{"formula": "alpha-cristobalite SiO2", "sg": "P4_12_12, #92", "case": "+2% uniaxial deformation along [001]", "xc": "DFT (PBEsol)", "softest optical mode frequency at q = 0 (negative if unstable) [cm^-1]": 18.71}
{"formula": "Pt3Au2", "sg": "P-3m1, #164", "case": "(11-20)-plane biaxial strain: +2%", "xc": "DFT (PBEsol)", "remark": "without LO-TO splitting", "maximum zone-center phonon frequency (no LO-TO splitting) [cm^-1]": 149}
{"formula": "RbCaCO3F", "sg": "P-6m2, #187", "xc": "DFT-LDA", "volume per atom [A^3/atom]": 14.0, "experimental value": "RbCaCO3F (P-62m): volume = 15.51 Å³/atom (293 K, diffraction)"}
{"formula": "NbSnPt2Se8", "sg": "P2/m, #10", "xc": "rVV10", "volume per atom [A^3/atom]": 23.8}
{"formula": "SO2", "sg": "Ima2, #46", "xc": "HSE06 hybrid DFT", "remark": "doubtful: it includes the strain energy of another functional's geometry", "heat of formation [eV/atom]": -0.96}
{"formula": "SrCa2Ga4", "sg": "Immm", "case": "+2.4% biaxial strain in the (001) plane", "xc": "PET-OMAD-S (machine-learned potential)", "softest optical mode frequency at q = 0 (negative if unstable) [cm^-1]": 64.86}
{"formula": "VTaNbC3", "sg": "P4mm, #99", "xc": "AM05", "volume per atom [A^3/atom]": 10.4}
{"formula": "RhPdCu6", "sg": "P4/mmm, #123", "xc": "GAM", "heat of formation [eV/atom]": -0.04}
{"formula": "YRh3Ga2", "sg": "P6/mmm", "xc": "r2SCAN+SOC", "heat of formation [eV/atom]": -0.83}
{"formula": "MgYAu2Zn2", "sg": "P-3m1, #164", "xc": "WC", "electronic DOS in a window of about ±0.2 eV centered on the Fermi energy [states/eV per atom]": 0.449}
{"formula": "Si2GeSn", "sg": "P3m1, #156", "xc": "DFT-LDA", "softest optical mode frequency at q = 0 (negative if unstable) [cm^-1]": 48.31}
{"formula": "CaZrGeO5", "sg": "P-1, #2", "xc": "r2SCAN meta-GGA", "heat of formation [eV/atom]": -2.98}